Simulation summary

formula; space group; case; method; remark; result; measured
As4P3I3; -; 2D slab, +4% in-plane biaxial strain; HSE06@PBE; -; calculated band gap 0.41 eV; -
Mn5Nb5Si6; P31m, No. 157; under 2 GPa pressure; r²SCAN; -; magnetic moment per atom 0.87 μ_B/atom; -
rubidium azide; P4/mmm, No. 123; -; PET-OMAD-S (machine-learned potential); -; frequency of the lowest Γ-point optical mode (negative values denote imaginary frequencies) 100.2 cm-1; -
Cr4Mo4CN7; P3m1, No. 156; -; r²SCAN; doubtful; calculated band gap 0.00 eV; -
Mo4SSe3Te4; P3m1, No. 156; ε_biax = -0.8% in the (0001) plane; PBE+D3(BJ); -; "lattice parameter a 3.335 Å; unit cell dimension c 26.34 Å; mass per unit volume 7.615 g/cm3; nearest-neighbor distance averaged over all atoms 2.582 Å; shortest Se–neighbor distance in the first coordination shell 2.529 Å; longest Se–neighbour distance in the first coordination sphere 2.538 Å"; -
fluorite-type titanium hydride; -; uniaxially strained by +1.2% along [111]; PET-MAD-S 1.6 (machine-learned potential); without LO-TO splitting; top zone-centre optical mode 1328 cm-1; -
wurtzite GaAs; P63mc; -; bond-order (force field); without LO-TO splitting; top zone-centre optical mode 309 cm-1; GaAs (P63mc): highest zone-centre phonon = 267 cm⁻¹ (nanostructure, Raman scattering at room temperature)
WVO5; Pmn21, No. 31; +2.4% (001) biaxial strain, out-of-plane dimension fixed; LDA; -; magnetic moment per atom 0.14 μ_B/atom; -
hexagonal sodium antimonide; P63/mmc, No. 194; ε_biax = -0.75% in the (0001) plane; PET-OMAD-S (machine-learned potential); -; frequency of the lowest Γ-point optical mode (negative values denote imaginary frequencies) 46.52 cm-1; -
Ga2TeSe; P-6m2; at 2 GPa; PBE+D3(BJ); -; "lattice parameter a 3.881 Å; unit cell dimension c 15.80 Å; mass per unit volume 5.575 g/cm3; nearest-neighbor distance averaged over all atoms 2.493 Å; shortest Te–neighbor distance in the first coordination shell 2.619 Å; longest Te–neighbour distance in the first coordination sphere 2.619 Å"; -
hafnia; P42/nmc, No. 137; -3% (110) biaxial strain, out-of-plane dimension fixed; PBE; -; "frequency of the lowest Γ-point optical mode (negative values denote imaginary frequencies) 106.1 cm-1; average ε_∞ 5.089"; unstrained HfO2 (phase not stated): electronic permittivity = 4 (from refractive index squared)
Ca2TiSnO6; P4/mmm; at 9 GPa; PBEsol; -; electron effective mass 0.61 m_e; -